Computed values

Ni4Bi3Sb (P-3m1), P-3m1 order with 50% unlike pairs by MACE-MPA-0 (machine-learned potential) → G_H 45.58 GPa, Young's modulus (Voigt–Reuss–Hill average) 117.3 GPa, Γ-point frequency of the computational cell's topmost phonon branch 208.5 cm-1, ΔE vs. P-6m2 order 0.061 meV atom⁻¹, Poisson's ratio ν_H in the Hill approximation 0.286, polycrystalline longitudinal sound velocity 3.808 km/s
beta-Si3N4 (P6_3/m), -1% biaxial strain in the (0001) plane by PET-OMat-S+D3(BJ) (machine-learned potential) → atomic volume 10.3 Å³ per atom; vs measured: unstrained Si3N4 (P63/m): volume 10.39 Å³/atom (200 K, diffraction)
TlAgAsCl (P3m1), at 2 GPa by rev-vdW-DF2 → unit-cell parameter a 4.341 Å, c lattice constant 6.925 Å, mass density 6.211 g cm⁻³, average nearest-neighbour interatomic distance 2.654 Å, Ag-site bond length averaged over the 3 nearest neighbours 2.507 Å
Sr2TiPbO6 (P4/mmm) by PBEsol → mass density 6.508 g cm⁻³, average nearest-neighbour interatomic distance 2.138 Å, unit-cell parameter a 4.072 Å, c lattice constant 8.100 Å, Pb-site bond length averaged over the 6 nearest neighbours 2.078 Å
Ba3B2N4 (P2_12_12_1), +2.4% biaxial strain in the (001) plane by PBEsol (remark: doubtful) → conduction-band effective mass 2.51 m0
SnNb3 (Pm-3m) by PW91 (remark: doubtful) → average Fermi velocity 2.940 10⁵ m/s
Sn3PbGe4Si4 (Cm), +1% uniaxial strain along [010], other dimensions held by r2SCAN (remark: doubtful: the gap is so narrow that the bands may be crossed or inverted) → theoretical minimum vertical band gap 0.057 eV
MoRe3O12 (Cmmm) by LDA → N(E) within ~0.4 eV of E_F 0.194 states/eV per atom
β-Li3AsO4, +1.5% biaxial strain in the (001) plane, other dimensions held by WC → theoretical band-gap energy 4.03 eV
RhSb3 (Im-3) by HSEsol → theoretical minimum vertical band gap 0.188 eV
La4SbBi3 (Pm-3m) by PBE (remark: doubtful: the k-mesh, or the interpolation on it, may be too coarse) → lowest zone-center optical phonon frequency (negative if imaginary) -41.63 cm-1
Sn2CGe (P3m1) by PET-MAD-S 1.6 (machine-learned potential) → lowest zone-center optical phonon frequency (negative if imaginary) 64.53 cm-1
TaHfO4 (P-4m2) by PBE → ΔE_f -2.89 eV per atom
ZnPb6Se7 (R-3m) by BLYP (remark: doubtful: it includes the strain energy of another functional's geometry) → ΔE_f -0.54 eV per atom
CdS (P6_3mc), at 4.5 GPa by PBE0@PBE → theoretical minimum vertical band gap 2.804 eV; vs measured: CdS (sphalerite, F-43m) at ambient pressure: band gap 2.42 eV (298 K)
AlPS4 (I222), +2.4% biaxial strain in the (001) plane by HSE06 → theoretical minimum vertical band gap 3.676 eV
chalcopyrite CuGaSe2 (I-42d), at 3 GPa by r2SCAN → atomic volume 21.0 Å³ per atom; vs measured: CuGaSe2 (I-42d) at ambient pressure: volume 21.76 Å³/atom (293 K, diffraction)
alpha-Ga2O3 (R-3c), -2% uniaxial strain along [0001] by GFN1-xTB (tight binding) → atomic volume 10.3 Å³ per atom; vs measured: unstrained Ga2O3 (C2/m): volume 10.44 Å³/atom (273 K, diffraction)
HgCd2S2Se (P3m1) by Stillinger-Weber (force field) (remark: without LO-TO splitting) → top zone-centre optical mode 366 cm-1
In2GaPAs2 (P3m1) by HSEsol → theoretical band-gap energy 0.69 eV
Sr2InTaO6 (I4/m), on the lattice of Sr2GaTaO6 by GLLB-SC → theoretical band-gap energy 7.27 eV; vs measured: unstrained Sr2InTaO6 (P21/c): band gap 3.84 eV (powder, diffuse reflectance)
Zn3Au (P-6m2) by MACE-MPA-0 (machine-learned potential) → c44 30.11 GPa, Poisson's ratio ν_H in the Hill approximation 0.370, polycrystalline longitudinal sound velocity 3.230 km/s, transverse wave speed c_T in a polycrystalline solid 1.466 km/s, Debye temperature from elastic constants 195.9 K
TiTaAl2 (P4/mmm) by r²SCAN+rVV10 → theoretical band-gap energy 0.00 eV
Al2Ga4InYN8 (Pm), -2.4% uniaxial strain along [100] by LDA → conduction-band effective mass 0.21 m0
Hf3TiN4 (Cmmm) by PET-MAD-S 1.6 (machine-learned potential) → atomic volume 11.2 Å³ per atom
Zr2PbSrO6 (Pmm2) by MACE-MPA-0 (machine-learned potential) → lowest zone-center optical phonon frequency (negative if imaginary) 50.20 cm-1
GaIr4Zr (F-43m) by SevenNet-l3i5 (machine-learned potential) → ΔE_f -0.36 eV per atom
H2CdSiO4 (Pm) by HSE06 → theoretical band-gap energy 4.06 eV
GaB4N3P2 (R3m), +1% biaxial strain in the (0001) plane by GFN1-xTB (tight binding) → atomic volume 9.8 Å³ per atom
GeSi4C5 (R3m), on the lattice of SnSi4C5 by PBE → theoretical minimum vertical band gap 3.321 eV
GaSe, sheet, -0.5% uniaxial strain along a shortest lattice vector by PW91 → E_vac − E_VBM 5.88 eV
monoclinic NaOH, -2% biaxial strain in the (001) plane by PBEsol → atomic volume 10.0 Å³ per atom; vs measured: unstrained NaOH (P21/m): volume 10.98 Å³/atom (diffraction)